formula; space group; case; measured; functional; remark; result
rock salt MgS; -; -; volume 17.61 Å³/atom (diffraction); GGA-PBEsol; -; volume per atom 17.4 Å³ per atom
Zn₂STe; R3m; -; -; PET-OMAD-S (machine-learned potential); -; "elastic stiffness c44 20.19 GPa; VRH Poisson's ratio 0.310; longitudinal wave velocity of the polycrystalline aggregate 4.229 km/s; aggregate shear-wave velocity VS 2.220 km/s; Debye temperature from elastic constants 258.1 K"
TaWGe₄; P4/mmm; -; -; GGA-PBEsol; -; product of resistivity and electron mean free path along the c direction 39.67 10⁻¹⁶ Ω m²
zinc-blende CdSe; F-43m; -; zone-centre TO phonon 169 cm⁻¹ (zincblende, 300 K); GGA-PBEsol; without LO-TO splitting; top zone-centre optical mode 168 cm⁻¹
Ga₂AlPAs₂; I4̄m2; -; -; PBE+D2; -; hole eff. mass (directional harmonic avg.) 0.177 m0
Cu₃AgI₄; P4̄3m; -; -; GGA-PBEsol; -; enthalpy of formation -0.29 eV atom⁻¹
ScInAlN₃; P3m1; [0001] axis strained uniaxially by +3%; -; GGA-PBE; -; volume per atom 11.3 Å³ per atom
AuCu3-type ScIn₃; Pm3̄m; -; -; LDA (VWN); doubtful; mean Fermi velocity ⟨vF⟩ 6.010 10⁵ m/s